{"formula": "BaSrTiSnO6", "sg": "Pmmm", "case": "+2.4% biaxial strain in the (100) plane, other dimensions held", "xc": "rigid-ion Morse (force field)", "energy relative to the unstrained cell [meV/atom]": 16.08, "mean in-plane stress, positive in tension [GPa]": 7.677}
{"formula": "FePt2Ni", "sg": "P4/mmm", "xc": "DFT-PBEsol", "formation energy [eV per atom]": -0.2}
{"formula": "CoNiSi4", "sg": "P4/mmm", "xc": "DFT-PBEsol", "lattice constant a [Å]": 3.774, "lattice constant c [Å]": 5.324, "density [g/cm³]": 5.035, "mean distance to the nearest neighbour [Å]": 2.301, "shortest distance from Co to its first shell of neighbours [Å]": 2.297, "longest distance from Co to its first shell of neighbours [Å]": 2.297}
{"formula": "CuCo4AlSe8", "sg": "F-43m", "xc": "DFT-PBEsol", "formation energy [eV per atom]": -0.4}
{"formula": "half-Heusler NbFeBi", "xc": "BLYP", "bulk modulus [GPa]": 126}
{"formula": "Ba2CeTiO6", "sg": "P4/mmm", "xc": "DFT-PBEsol", "density [g/cm³]": 6.248, "mean distance to the nearest neighbour [Å]": 2.205, "lattice constant a [Å]": 5.916, "lattice constant c [Å]": 4.242, "mean distance from the Ti site to its 6 nearest neighbours [Å]": 2.010}
{"formula": "W5GeSi9", "sg": "Fmm2", "case": "-2.4% uniaxial strain along [010]", "xc": "PET-MAD-S 1.6 (machine-learned potential)", "volume [Å³ per atom]": 13}
{"formula": "TiPdTe2S2", "sg": "P2/m", "xc": "DFT-r2SCAN", "formation energy [eV per atom]": -0.6}
{"formula": "Pb2In2Se5", "sg": "P-3m1", "xc": "r²SCAN+rVV10", "remark": "without LO-TO splitting", "highest zone-center phonon [cm⁻¹]": 193}
{"formula": "ordered Sc0.75In0.25N", "sg": "R-3m", "xc": "DFT-r2SCAN", "computed band gap [eV]": 1.0}
{"formula": "Ti2S2TeSe", "sg": "P3m1", "xc": "optB88-vdW", "formation energy [eV per atom]": -1.3}
{"formula": "PtNiAl2", "sg": "P21", "case": "(010)-plane biaxial strain: -1.6%", "xc": "MACE-MPA-0 (machine-learned potential)", "volume [Å³ per atom]": 13}
{"formula": "Y2Sc2Al3N7", "sg": "R-3m", "xc": "DFT-PBE", "hole mass (harmonic mean over directions) [m_e]": 0.417}
{"formula": "SnZnSSe", "sg": "P3m1", "xc": "DFT-PBE", "density [g/cm³]": 4.277, "mean distance to the nearest neighbour [Å]": 2.524, "lattice constant a [Å]": 4.025, "lattice constant c [Å]": 8.167, "mean distance from the Sn site to its 4 nearest neighbours [Å]": 2.911}
{"formula": "cubic perovskite LaAlO3", "case": "+1.5% [110]/[001] shear strain", "xc": "optB88-vdW", "energy relative to the unstrained cell [meV/atom]": 1.295, "shear stress [GPa]": 2.500}
{"formula": "2H-WSe2", "case": "2 GPa", "xc": "GFN1-xTB (tight binding)", "computed band gap [eV]": 1.1, "experiment": "WSe2 (2H, P63/mmc) at ambient pressure: band gap 1.2 eV"}